First-principles data

We ran HISS on orthorhombic CaCu$_2$O$_3$ [No. 59] and found that its volume is 12 Å³ per atom.
We ran r²SCAN+D3(BJ) on InGa3Sb2As2 [R3m] and found that its volume is 27 Å³ per atom.
When W is calculated with WC, the volume is 16 Å³ per atom. Experiment gives it a volume of 15.85 Å³/atom (diffraction).
When hexagonal BaIrTe [No. 187] is calculated with DFT-LDA, the volume is 27 Å³ per atom.
We ran DFT (PBEsol) on MoTa2W3 [Amm2] and found that its volume is 16 Å³ per atom.
When tetragonal CaNiC [No. 131] is calculated with DFT (PBEsol), the volume is 15 Å³ per atom.
We ran AM05 on tetragonal Cu$_2$CdGeTe$_4$ [No. 121] (uniaxially strained by -1.6% along [001]) and found that its volume is 28 Å³ per atom.
When rock-salt ScN [Fm-3m] is calculated with PET-OMat-S (machine-learned potential), the volume is 12 Å³ per atom. Experiment gives it a volume of 10.94 Å³/atom (diffraction).
When orthorhombic Ti$_2$TaAl$_9$ [No. 69] is calculated with BEEF-vdW, the volume is 16 Å³ per atom.
We ran DFT (PBEsol) on rhombohedral MgZnTiSnO$_6$ [No. 146] and found that its volume is 11 Å³ per atom.
When Mg3ZnO4 [C2/m] is calculated with PET-MAD-S 1.6 (machine-learned potential), the volume is 9 Å³ per atom.
We ran DFT (PBEsol) on orthorhombic Sc$_2$InN$_3$ [No. 71] (-1.6% equibiaxial strain in (010)) and found that its volume is 11 Å³ per atom.